Simulation summary

1. Ti4InSnC2 [No. 187]: HSEsol V/N 14.4 Å³/atom
2. SbGaSe2Te [Cm]: rev-vdW-DF2 V/N 28.6 Å³/atom
3. Cr3WB4 [No. 7], ε_biax = -1.2% in the (001) plane: PBEsol V/N 8.6 Å³/atom
4. Pt3AgCu4 [Pmm2]: r2SCAN V/N 13.8 Å³/atom
5. In7AlAs2Sb6 [Pm]: r2SCAN V/N 32.7 Å³/atom
6. MgAgAlSe3 [No. 8], -2% uniaxial strain parallel to [010]: PET-OMat-S (machine-learned potential) V/N 25.7 Å³/atom
7. Nb4W2Mo3 [No. 164], ε_biax = -0.5% in the (0001) plane: r2SCAN V/N 16.6 Å³/atom
8. BaAl2B2O7 [No. 63]: SevenNet-l3i5 (machine-learned potential) V/N 12.4 Å³/atom
9. In6MoO12 [No. 148]: PBEsol V/N 12.2 Å³/atom
10. KAuSe2 [P4/mbm]: r2SCAN V/N 27.9 Å³/atom; vs experiment: volume = 27.16 Å³/atom (diffraction)
11. potassium hexabromopalladate [No. 148]: PET-OMat-S+D3(BJ) (machine-learned potential) V/N 29.5 Å³/atom
12. Be4FeGe [F-43m]: LAK V/N 8.9 Å³/atom
13. Cd5Zn3S7Te [No. 8]: r2SCAN V/N 24.1 Å³/atom
14. GaAl5As6 [No. 25], 1 GPa: PBEsol V/N 22.6 Å³/atom
15. Sr3Ta2O8 [R-3m], +1% uniaxial strain along [1-100]: r2SCAN V/N 15.9 Å³/atom
16. Cu3SbTe4 [No. 121]: PBEsol V/N 27.1 Å³/atom
17. PuPd2Si2 [I4/mmm], +1.6% biaxial strain in the (110) plane: PET-OMat-S (machine-learned potential) V/N 17.5 Å³/atom
18. Pb3MgSe4 [R-3m]: PET-OMAD-S (machine-learned potential) V/N 26.3 Å³/atom
19. Y3Tl [No. 221]: SevenNet-0 (machine-learned potential) V/N 29.2 Å³/atom
20. Ba2AuN [No. 63]: MACE-MPA-0 (machine-learned potential) V/N 28.6 Å³/atom
21. cinnabar CdTe [P3121]: rMS-RPBEl V/N 31.8 Å³/atom; vs experiment: CdTe (F-43m): volume = 34.01 Å³/atom (diffraction)
22. LaNiO6I [P312]: r2SCAN+rVV10 V/N 13.3 Å³/atom
23. LaRhAl4Si2 [No. 123]: PET-MAD-S 1.6 (machine-learned potential) V/N 18.0 Å³/atom
24. Sc2InGa2N5 [R3m], at 3 GPa: PBEsol V/N 10.6 Å³/atom